Benchmark for C12H18Cl2N2O2 (P-1)

### Volume
| source | value | notes |
|---|---|---|
| r²SCAN+rVV10 | 9.31 Å³/atom | calculated |
| lab | 9.98 Å³/atom | 298 K, diffraction |